First-principles data

| compound | symmetry | system | functional | calculated smallest direct gap [eV] | observed |
|---|---|---|---|---|---|
| WSSe | No. 164 | 2D sheet, 4 layers | r²SCAN+rVV10 | 1.861 | WSSe (alloy, P63/mmc): optical gap 1.77 eV (1 layer, micro-photoluminescence peak) |
| Tl₂AlInSe₄ | No. 121 | (100) facet, 8.0 Å film | DFT-PBEsol | 1.087 | - |
| Rb₄HCl₃ | No. 123 | (110) facet, 16.2 Å film | DFT-PBEsol | 3.166 | - |
| GaP | No. 166 | (0001) facet, 6.3 Å film | DFT-PBE | 1.812 | bulk GaP (F-43m): smallest direct gap 2.9 eV (0 K) |